Pd2Zn5 in P4/mbm, (100) surface, 8.7 Å film
functional: MACE-MPA-0 (machine-learned potential)
E_surf: 1.02 J/m²

IrRhCoNi in R3m, (11-20) surface, 5.3 Å film
functional: HSE06
computed energy gap: 0.00 eV

LaRh2 in P6_3/mmc, (10-10) slab, slab thickness = 9.3 Å
functional: HSE06
vacuum work function: 2.64 eV

La2Zr2O5Te2 in I4/mmm, (101) slab, slab thickness = 12.2 Å
functional: HSE06
computed energy gap: 1.58 eV

LiCNS in Pnma, neutral carbon-on-sulfur antisite (CS), 32-atom supercell
functional: HSE06
remark: doubtful
computed max. energy gap near E_F: 2.424 eV

TiMo2S6 in Cm, two-dimensional structure, 1L nanosheet
functional: MS-PBEl
remark: doubtful: it includes the strain energy of another functional's geometry
heat of formation: -0.88 eV/atom

TaW3Se7Te in P3m1, molybdenum at the tungsten position (MoW) (site 1 of 3), 16.7% Mo-doped
functional: r2SCAN
near-E_F spin polarization: -2.33 %
net spin magnetization integrated over the cell: 1.664 μ_B
largest atomic spin magnetic moment: 0.404 μ_B

lime (CaO), silver at the calcium position (AgCa), substituted fraction x = 1/27
functional: r2SCAN
cell parameter a: 4.790 angstrom
average bond length at the dopant site (6 nearest neighbors): 2.444 angstrom
lattice volume change on a per-atom basis: -0.303 %

Mg2ZnO3 in Cmmm, (010) slab, slab thickness = 6.4 Å
functional: HSE06
ionisation energy: 5.23 eV

AgSbSe in Pnma, (010) slab, slab thickness = 4.3 Å
functional: HSE06
computed energy gap: 0.81 eV

Ge9C in Imm2, (100) surface, 5.8 Å film
functional: vdW-DF2
remark: doubtful: it includes the strain energy of another functional's geometry
E_surf: 0.65 J/m²

Pd5Sn in C2/m, (100) slab, slab thickness = 8.3 Å
functional: HSEsol
average DOS within approximately ±0.2 eV of the Fermi level: 0.498 states/eV per atom

YMnCrSi2 in I-4m2
functional: PBEsol
remark: doubtful: the result may have an error that comes from the set-up or the analysis
near-E_F spin polarization: 12.80 %

Ta8Rh, (110) slab, ca. 14 Å thick, outermost tantalum exchanged for molybdenum
functional: HSE06
computed energy gap: 0.00 eV

La4PtPd3 in Pmm2, neutral palladium-on-platinum antisite (PdPt), 32-atom simulation cell, with respect to the elemental phases
functional: PBEsol
formation energy E_f: 0.69 eV

zircon scandium vanadate, tin at the scandium position (Sn_Sc), substituted fraction x = 1/6
functional: r2SCAN
computed max. energy gap near E_F: 2.653 eV
computed energy gap between occupied and unoccupied states: 0.316 eV
expt.: undoped ScVO4 (I41/amd): optical gap = 3.49 eV (77 K, lowest band of the luminescence excitation spectrum)

Ir3Ga2Al in P4/mmm, Si substituting for Ga, 1 in 8
functional: r2SCAN
substitution energy: 0.20 eV

Ti3InO in Cmcm
functional: MACE-MPA-0 (machine-learned potential)
heat of formation: -1.18 eV/atom

Mg3Y3Ir2Al in P31m, cobalt at the iridium position (CoIr), substituted fraction x = 1/6
functional: PBEsol
substitution energy: 1.68 eV

Ac2MnO2Se2 in P-1, neutral missing selenium atom (VSe), 28-atom supercell
functional: PBEsol
net spin magnetization integrated over the cell: 0.000 μ_B
largest atomic spin magnetic moment: 3.904 μ_B

Pt8In2P in Cmmm
functional: HSE12s
average DOS within approximately ±0.4 eV of the Fermi level: 0.372 states/eV per atom

D019 Ti3In, sodium at the titanium position (NaTi), 8.33% Na-doped
functional: PBEsol
average DOS within approximately ±0.4 eV of the Fermi level: 1.260 states/eV per atom

Sc3NbPd12 in P4/mmm, neutral Pd-on-Sc antisite (site 1 of 2), 32-atom cell
functional: r2SCAN
average nearest-neighbor outward relaxation at the defect site: -0.006 angstrom
largest displacement of a host atom: 0.034 angstrom

ZrIrGa2 in Cmcm, molybdenum at the zirconium position (MoZr), substituted fraction x = 1/8
functional: r2SCAN
average DOS within approximately ±0.4 eV of the Fermi level: 0.362 states/eV per atom